| compound | space group | case | observed | method | remark | result |
|---|---|---|---|---|---|---|
| ordered Sn0.4Si0.6 | #8 | fixed Ge2Si3 cell | - | r²SCAN | without LO-TO splitting | highest zone-center phonon frequency 593 cm⁻¹ |
| W2IrPt | #47 | - | - | HSE | doubtful: it includes the strain energy of another functional's geometry | formation energy -0.3 eV per atom |
| YAgSi | #189 | - | - | HSE | - | computed band gap 0.0 eV |
| Rb2GaScO4 | #10 | - | - | r²SCAN | - | lowest optical phonon at the zone centre (negative if imaginary) 79.51 cm⁻¹; mean electronic relative permittivity 3.776; long-wavelength refractive index (mean over directions) 1.943 |
| CaMg2S3 | #71 | - | - | GGA-PBEsol | - | volume 19 Å³ per atom |
| BaNi2Si2O7 | #139 | - | - | HSE | not the ground state | net magnetic moment 0.3 μB per atom |
| ScZrSnN | #186 | fixed ScTiSnN cell | - | GGA-PBEsol | - | resistivity from phonons at 300 K (in the basal plane) 12.29 μΩ cm; resistivity from phonons at 300 K (along c) 23.68 μΩ cm; electron-phonon coupling constant λ 0.295; electrons' mean free path at 300 K 10.71 nm |
| HfTiN2O | #107 | - | - | r2SCAN0+SOC | - | computed smallest direct gap 3.466 eV |
| Mg6GeO8 | #225 | at 6 GPa | - | r²SCAN | - | computed smallest direct gap 5.382 eV |
| ScSnSbTe4 | R3m | - | - | DFT-LDA | - | computed smallest direct gap 0.504 eV |
| tetragonal strontium hafnate | - | +3% (001) biaxial strain | unstrained SrHfO3 (cubic perovskite, Pm-3m): band gap = 6.1 eV | optB88-vdW | - | computed band gap 4.0 eV |
| Rb2CaMgF6 | #225 | - | - | r²SCAN | doubtful | hole mass (harmonic mean over directions) 3.325 m_e |
| HfRuIrIn | #216 | - | - | PET-OMAD-S (machine-learned potential) | - | longitudinal speed of sound in a polycrystal 4.784 km/s; transverse speed of sound in a polycrystal 2.626 km/s; elastic Debye temperature 343.3 K |
| ordered Si0.5Ge0.5 | #69 | -1.5% (001) biaxial strain | - | GGA-PBEsol | - | energy relative to the unstrained cell 4.337 meV/atom; mean in-plane stress, positive in tension -2.126 GPa |
| cesium peroxide | #64 | - | CsO (Immm): volume = 26.11 Å³/atom (diffraction) | r²SCAN | - | volume 26 Å³ per atom |
| BeZn2Se3 | P3m1 | on the lattice of BeZn2S3 | - | HSE | - | computed smallest direct gap 3.749 eV |
| LiNbS3 | #161 | - | - | GGA-PBEsol | - | hole mass (harmonic mean over directions) 0.633 m_e |
| SrYAg2 | #123 | fixed SrCaAg2 cell | - | r²SCAN | - | resistivity at 300 K 23 μΩ cm |
| Mg2AgGaTe4 | I-42m | - | - | PET-OMAD-S (machine-learned potential) | - | formation energy -0.5 eV per atom |
| Ag3Tl3Te5Se | Cm | - | - | r2SCAN+SOC | - | density of states within about 0.4 eV of the Fermi level 0.595 states/eV per atom |
| ordered Sc0.25In0.25Al0.5N | #115 | - | - | DFT-LDA | doubtful: it includes the strain energy of another functional's geometry | formation energy -1.3 eV per atom |
| Mo2N | P63/mmc | - | - | TM | - | density of states within about 0.2 eV of the Fermi level 0.797 states/eV per atom |
| Co2IrZn | #123 | - | - | BEEF-vdW | - | volume 13 Å³ per atom |
| HfTaV2Ge2 | #99 | - | - | r²SCAN | - | density 10.67 g/cm³; mean distance to the nearest neighbour 2.606 Å; lattice constant a 3.628 Å; lattice constant c 7.173 Å; mean distance from the Hf site to its 5 nearest neighbours 2.698 Å |
| WGeSi | #22 | - | - | r²SCAN | - | formation energy 0.1 eV per atom |
| Sc4InSiC2 | #187 | - | - | HSE | - | density of states within about 0.2 eV of the Fermi level 0.210 states/eV per atom |
| Ac2AlInTe4 | Pm | - | - | PET-OMat-S (machine-learned potential) | - | bulk modulus 41 GPa |
| TiNiSi4 | #166 | - | - | r²SCAN | - | bulk modulus 141 GPa |
| HfTiMoPd | #216 | - | - | r²SCAN | - | density 10.70 g/cm³; mean distance to the nearest neighbour 2.786 Å; lattice constant a 6.433 Å; mean distance from the Pd site to its 8 nearest neighbours 2.786 Å |
| In2WO6 | #162 | - | - | SevenNet-0+D3(BJ) (machine-learned potential) | - | bulk modulus 193 GPa |
| HfPtSi | #186 | - | - | HSE | - | computed band gap 0.0 eV |
| Zr2Au3Ag | #99 | - | - | HSE | doubtful: it includes the strain energy of another functional's geometry | formation energy -0.5 eV per atom |